Calculated properties

Q: What does DFT (r2SCAN) give for trigonal Cr2Mo2CN3 [P-3m1, No. 164] (remark: doubtful: it includes the strain energy of another functional's geometry)?
A: The energy relative to the P3m1 order is 0.160 meV/atom.

Task: estimate the optB88-vdW result for cubic calcium zirconate (under an applied pressure of 6 GPa).
Answer: volume 13.6 Å³ per atom
In the lab, CaZrO3 (Pm-3m) at ambient pressure shows a volume of 12.99 Å³/atom (diffraction).

Task: estimate the DFT (r2SCAN) result for cubic gallium arsenide (GaAs) [Pa-3, No. 205] (fixed InAs cell).
Answer: longitudinal speed of sound in a polycrystal 3.555 km/s, transverse speed of sound in a polycrystal 2.505 km/s and elastic Debye temperature 272.8 K
As measured, unstrained GaAs (F-43m) has a longitudinal speed of sound of 5.24 km/s and a transverse speed of sound of 3.35 km/s (300 K). As measured, unstrained GaAs (cubic, F-43m) has a Debye temperature of 344 K.

Task: estimate the DFT (r2SCAN) result for Pd3AlPb2Br2 [Imm2].
Answer: density of states within about 0.2 eV of the Fermi level 0.338 states/eV per atom

Q: What does SevenNet-l3i5 (machine-learned potential) give for MgGeO2 [P4/nmm] (remark: doubtful: it includes the strain energy of another functional's geometry)?
A: The energy of formation is -1.64 eV per atom.

Task: estimate the DFT (PBEsol) result for tetragonal VWCN [I-4m2, No. 119].
Answer: energy of formation -0.41 eV per atom

Task: estimate the DFT (PBEsol) result for trigonal ordered CuTe0.5Se0.5 [P3m1, No. 156].
Answer: density of states within about 0.4 eV of the Fermi level 0.350 states/eV per atom

Task: estimate the DFT (PBE) result for rhombohedral Al4NiRhRu2 [R-3m, No. 166].
Answer: energy of formation -0.80 eV per atom

Q: What does DFT (LDA) give for orthorhombic Sn2CGe [Pmn2_1, No. 31]?
A: The density of states within about 0.2 eV of the Fermi level is 0.067 states/eV per atom.

Task: estimate the PBE+D3(BJ) result for hexagonal ordered W0.25Mo0.75S2 [P-6m2, No. 187].
Answer: lattice constant a 3.149 Å, lattice constant c 24.17 Å, density 5.824 g/cm³, mean distance to the nearest neighbour 2.401 Å, shortest distance from S to its first shell of neighbours 2.399 Å and longest distance from S to its first shell of neighbours 2.407 Å

Task: estimate the DFT (r2SCAN) result for orthorhombic AlCuRuNb [Pmmm, No. 47] (under biaxial strain of +2.4% in the (001) plane).
Answer: longest distance from Al to its first shell of neighbours 2.692 Å and strain normal to the (001) plane -1.609 %

Task: estimate the PET-MAD-S 1.6 (machine-learned potential) result for orthorhombic GaLaTe2H2 [Pmm2, No. 25] (remark: without LO-TO splitting).
Answer: top optical phonon 1342 cm⁻¹

Task: estimate the MACE-MPA-0 (machine-learned potential) result for orthorhombic AlMn2B [Pmn2_1, No. 31].
Answer: energy of formation -0.16 eV per atom

Q: What does LDA (VWN) give for hexagonal ReWS4 [P-6m2, No. 187]?
A: The density of states within about 0.2 eV of the Fermi level is 0.584 states/eV per atom.

Task: estimate the DFT (PBE) result for Mn8Hg4B [Fd-3m].
Answer: volume 18.2 Å³ per atom

Task: estimate the vdW-DF result for an atomically thin sheet of ZrW2S3Se3 (remark: doubtful).
Answer: electron affinity 5.47 eV

Q: What does DFT (PBEsol) give for tetragonal Al2Ba [P4/nmm, No. 129]?
A: The density is 3.750 g/cm³, the mean distance to the nearest neighbour is 2.975 Å, the lattice constant a is 4.616 Å and the mean distance from the Al site to its 4 nearest neighbours is 2.755 Å.

Task: estimate the hybrid DFT (HSE06) result for orthorhombic Nd4PbSrO8 [Amm2, No. 38] (ε_biax = +3% in the (010) plane, all other strains zero).
Answer: largest spin moment on one atom 2.900 μB

Task: estimate the SevenNet-0 (machine-learned potential) result for HfZrTiN3 [P3m1] (+2.25% biaxial strain in the (0001) plane).
Answer: volume 11.4 Å³ per atom

Q: What does DFT (PBE) give for trigonal TlPt2S3 [P-3m1, No. 164] (under biaxial strain of +1.5% in the (0001) plane)?
A: The energy relative to the unstrained cell is 3.479 meV/atom and the mean in-plane stress, positive in tension is 1.599 GPa.

Q: What does DFT (r2SCAN) give for hexagonal ordered Ba0.5Sr0.5MnO3 [P-6m2, No. 187] (ferromagnetically ordered)?
A: The lattice constant a is 5.588 Å, the lattice constant c is 4.860 Å, the density is 5.443 g/cm³ and the mean distance to the nearest neighbour is 2.081 Å.

Task: estimate the DFT (PBE) result for cuprite (copper(I) oxide) (+3% uniaxial strain parallel to [111]) (remark: without LO-TO splitting).
Answer: top optical phonon 617 cm⁻¹
In experiments on unstrained Cu2O (cuprite, Pn-3m), the highest zone-centre phonon is 605 cm⁻¹ (single crystal, infrared reflectance with Kramers-Kronig transformation).

Q: What does SevenNet-0 (machine-learned potential) give for rhombohedral BiNbLi2O6 [R-3, No. 148] (under biaxial strain of +1.5% in the (0001) plane)?
A: The volume is 12.0 Å³ per atom.

Q: What does MS2 give for TlIn [R-3m]?
A: The volume is 26.7 Å³ per atom.